crystal	space group	expt.	functional	result
Ag2Te	P-3m1	Ag2Te (hessite, P21/c): density = 8.4 g/cm³; Ag2Te (monoclinic beta-Ag2Te, P21/c): bulk modulus = 66.48 GPa (powder, 300 K, high-pressure XRD)	r2SCAN+rVV10	modulus of rigidity (G) 9.7 GPa; E-modulus 26.9 GPa; Poisson ratio 0.39; D<sub>calc</sub> 8.07 g/cm3; inverse volume compressibility 32.5 GPa; universal anisotropy index A^U 17
rhombohedral Ba<sub>3</sub>MnNpS<sub>6</sub>	R-3c, rhombohedral	-	r2SCAN+rVV10	magnetic moment 0.0 μB/atom
hexagonal MgIrGa	P-6m2, hexagonal	-	r²SCAN	real relative permittivity (n² − k²) at 633 nm 1.4; imaginary part of the relative permittivity at 633 nm 15
HfZrBiAs	P-6m2	-	r²SCAN	R at λ = 450 nm 50 %; R at λ = 550 nm 44 %; R at λ = 633 nm 45 %; R at λ = 650 nm 44 %
monoclinic La<sub>5</sub>Ga<sub>4</sub>	C2/m, monoclinic	-	r²SCAN	C<sub>abs</sub>/V of a small sphere in water (400–700 nm) 19 μm²/μm³; C<sub>abs</sub>/V of a small sphere in water (700–1350 nm) 5.2 μm²/μm³
Ag3InGa9	C2/m	-	r²SCAN	C<sub>abs</sub>/V of a small sphere in water (400–700 nm) 5.4 μm²/μm³; C<sub>abs</sub>/V of a small sphere in water (700–1350 nm) 1.3 μm²/μm³
CsAt2F	P4/mmm	-	r2SCAN+rVV10	m<sub>n</sub>* parallel to the (001) plane 1.1 mₑ; electron m* (∥ c) 0.13 mₑ
triclinic Li<sub>3</sub>MnTi<sub>2</sub>Se<sub>6</sub>	P-1, triclinic	-	r²SCAN	V/N 19 A^3/atom